First-principles data

- cubic Nb (No. 225): PW91 (remark: doubtful: the cell is unstable against strain in DFT) C11 -16.44 GPa, C12 253.9 GPa, C44 -55.92 GPa
- monoclinic ordered In₀.₅Ga₀.₁₂₅Al₀.₃₇₅N (No. 8), (001)-plane biaxial strain: +1%, cell clamped out of plane: PET-OMat-S (machine-learned potential) E(ε) − E(0) 2.817 meV per atom, mean in-plane stress σ_∥ (positive = tensile) 3.283 GPa
- rhombohedral Hf₂Pb₃C₃Sn₂ (No. 160): DFT (r2SCAN) D(E) averaged from about 0.2 eV below to about 0.2 eV above E_F 0.466 states/eV per atom
- cubic ordered Ge₀.₁₂₅Si₀.₈₇₅ (No. 215), ε_biax = -0.75% in the (001) plane: GFN1-xTB (tight binding) (remark: without LO-TO splitting) highest phonon wavenumber at q = 0 (without LO–TO splitting) 446 cm⁻¹
- Ag (Fm-3m): SevenNet-l3i5 (machine-learned potential) bulk elastic modulus 93 GPa [expt.: bulk modulus 103.8 GPa (300 K, adiabatic)]
- rhombohedral BiFeO₃ (No. 161), ε_biax = -4.5% in the (0001) plane: SCAN (remark: not the ground state) D(E) averaged from about 0.2 eV below to about 0.2 eV above E_F 0.306 states/eV per atom, spin polarization near the Fermi level -29.73 %, largest local magnetic moment (spin contribution) 3.952 μ_B [expt.: unstrained BiFeO3 (rhombohedrally distorted perovskite, R3c): ordered moment 4.11 μB (single crystal, for Fe)]
- trigonal tin germanide Sn₅Ge₇ (No. 143): DFT (LDA) (remark: doubtful: it includes the strain energy of another functional's geometry) E_f 0.09 eV atom⁻¹
- monoclinic sodium iron oxide NaFeO₂ (No. 12), uniaxial strain ∥ [001]: -1%: DFT (r2SCAN) (remark: doubtful) E(ε) − E(0) 0.559 meV per atom, stress along the uniaxial loading direction (positive for tension) -2.192 GPa
- tetragonal barium lanthanum manganese oxide Ba₂La₂MnO₆ (No. 139), under uniaxial strain of -1.5% in the [110] direction, other dimensions fixed: MACE-MPA-0 (machine-learned potential) E(ε) − E(0) 1.778 meV per atom, stress along the uniaxial loading direction (positive for tension) -2.211 GPa
- monoclinic GeSiN₂O (No. 8): HSE06@PBE calculated energy gap 4.93 eV
- fluorite-type CuAl₂: SevenNet-0 (machine-learned potential) bulk elastic modulus 105 GPa [expt.: CuAl2 (I4/mcm): bulk modulus 117 GPa (powder, equation of state fit)]
- SnMoS4 (P3m1): r²SCAN+rVV10 D(E) averaged from about 0.2 eV below to about 0.2 eV above E_F 0.223 states/eV per atom
- Sr2GeVO6 (P-3m1): r²SCAN+rVV10 (remark: doubtful) effective mass of electrons 4.89 mₑ
- rhombohedral manganese silver gallium silicide Mn₂Ag₄GaSi (No. 166): WC magnetic moment per atom 1.03 μB/atom
- tetragonal lutetium tantalum oxide LuTaO₄ (No. 115): DFT (r2SCAN) (remark: without LO-TO splitting) highest phonon wavenumber at q = 0 (without LO–TO splitting) 675 cm⁻¹
- orthorhombic titanium vanadium germanide TiVGe₄ (No. 22), ε_biax = -0.8% in the (001) plane: DFT (LDA) (remark: doubtful) E(ε) − E(0) 1.289 meV per atom